DFT results

tetragonal ordered Mg$_{0.5}$Cd$_{0.5}$Sc (space group P4/mmm) by LAK => density of electronic states g(E) within roughly 0.2 eV on either side of the Fermi level 1.004 states/eV per atom, mean Fermi velocity ⟨v$_{F}$⟩ 2.753 10⁵ m/s
orthorhombic Al$_{4}$BiNP$_{2}$ (space group Pmm2), on the lattice of Ga4NP2Bi by DFT-r2SCAN (remark: without LO-TO splitting) => ω$_{max}$(Γ) 490 cm^-1
rhombohedral AuO$_{3}$Ta (space group R-3c), on the lattice of AgTaO3 by DFT-r2SCAN (remark: doubtful: two programs disagree under PBEsol) => lowest optical phonon frequency at Γ (imaginary shown as negative) -50.89 cm^-1
trigonal ordered Zn$_{0.5}$Hg$_{0.5}$Se$_{0.75}$Te$_{0.25}$ (space group P3m1) by SevenNet-l3i5 (machine-learned potential) => ΔH$_{f}$ -0.39 eV atom⁻¹
monoclinic HI$_{2}$Tl (space group C2/c) by r²SCAN+rVV10 => ΔH$_{f}$ -0.49 eV atom⁻¹
trigonal ordered ZnS$_{0.75}$Se$_{0.25}$ (space group P3m1) by DFT-PBEsol => lowest optical phonon frequency at Γ (imaginary shown as negative) 45.86 cm^-1, isotropic average of the lattice thermal conductivity tensor at 300 K 18.27 W/m-K, lattice thermal conductivity perpendicular to the c axis at 300 K 19.64 W/m-K, lattice contribution to the c-axis thermal conductivity at 300 K 15.55 W/m-K, Tr(κ$_{L}$)/3 at 300 K with zero isotopic mass variance 19.32 W/m-K
monoclinic Ba$_{2}$Bi$_{2}$O$_{2}$Te$_{3}$ (space group C2/m), on the lattice of Ba2Bi2O2Se3 by DFT-r2SCAN (remark: without LO-TO splitting) => ω$_{max}$(Γ) 511 cm^-1
CdZn3Se4 (space group R3m), +2.4% biaxial strain in the (11-20) plane, other dimensions held by DFT-HSE06 => calculated bandgap energy 1.62 eV [measured: CdZn3Se4 (alloy, F-43m): band gap = 2.46 eV (film, 15 K, photoluminescence)]
monoclinic Ba$_{2}$O$_{5}$Sc$_{2}$ (space group C2/m) by WC => calculated minimum direct band gap 3.831 eV
CaRh2GaSi (space group I4mm), at 5 GPa by PET-MAD-S 1.6 (machine-learned potential) => mean atomic volume 16.6 A^3/atom
orthorhombic PdV (space group Pmma) by DFT-r2SCAN => ΔH$_{f}$ -0.16 eV atom⁻¹
wurtzite zinc sulphide, -1.2% uniaxial strain along [11-20] by DFT-HSE06 => calculated minimum direct band gap 3.272 eV [measured: unstrained ZnS (2H, P63mc): band gap = 3.91 eV (2 K, gap at Gamma)]
Cs5H4F (space group R-3m) by DFT-r2SCAN (remark: doubtful) => electron effective mass 0.60 mₑ
orthorhombic C$_{3}$GeSnZr$_{3}$ (space group Amm2) by DFT-r2SCAN (remark: without LO-TO splitting) => ω$_{max}$(Γ) 573 cm^-1
RuB (space group P-6m2) by PET-OMAD-S (machine-learned potential) => mean atomic volume 9.9 A^3/atom
orthorhombic CNZr$_{4}$ (space group Cmmm), +2% biaxial strain in the (010) plane, other dimensions held by HSEsol => density of electronic states g(E) within roughly 0.2 eV on either side of the Fermi level 0.432 states/eV per atom, strain energy 18.26 meV atom⁻¹, mean in-plane stress σ$_{∥}$ (positive = tensile) 8.638 GPa
trigonal SSe$_{2}$Sr$_{3}$ (space group P-3m1) by DFT-PBEsol => bulk modulus B 48 GPa
rock-salt lead telluride by PET-OMAD-S (machine-learned potential) => VRH shear modulus G 19.82 GPa, modulus of elasticity (Hill average) 50.95 GPa, C$_{11}$ 114.9 GPa, C$_{12}$ 1.93 GPa, C$_{44}$ 8.03 GPa, Poisson's ratio (Voigt–Reuss–Hill average) 0.285 [measured: shear modulus = 21.1 GPa (300 K, ultrasonic pulse-echo), Young's modulus = 56 GPa (cubic, polycrystal, 293 K), C11 = 108 GPa (NaCl structure, single crystal, 298 K, ultrasonic), C12 = 8 GPa (cubic), C44 = 13 GPa (rock salt, 300 K), Poisson's ratio = 0.28 (rock salt, ultrasonic sound velocity)]
orthorhombic Ge$_{2}$PbSi$_{5}$ (space group Pmm2) by MVS => electron effective mass 0.27 mₑ
monoclinic O$_{16}$Ta$_{3}$VZn$_{6}$ (space group Cm) by DFT-PBEsol => average ε$_{∞}$ 4.460, directionally averaged long-wavelength refractive index 2.112
rhombohedral BiCl$_{6}$Li$_{2}$Na (space group R3) by WC => lowest optical phonon frequency at Γ (imaginary shown as negative) 76.45 cm^-1
hexagonal AuBaSn (space group P6$_{3}$/mmc), -0.75% biaxial strain in the (11-20) plane by DFT-PBEsol => lowest optical phonon frequency at Γ (imaginary shown as negative) 39.35 cm^-1
Heusler Co$_{2}$FeSn (space group Fm-3m) by PBEsol+SOC => density of electronic states g(E) within roughly 0.2 eV on either side of the Fermi level 1.185 states/eV per atom, maximum site-projected spin moment 2.900 μB, maximum on-site orbital magnetic moment (absolute value) 0.081 μB
Pd2AuZn3 (space group P4/mmm) by DFT-PBEsol => density of electronic states g(E) within roughly 0.2 eV on either side of the Fermi level 0.269 states/eV per atom, VRH shear modulus G 40.45 GPa, modulus of elasticity (Hill average) 111.8 GPa, C$_{11}$ 203.2 GPa, C$_{12}$ 120.8 GPa, C$_{13}$ 150.0 GPa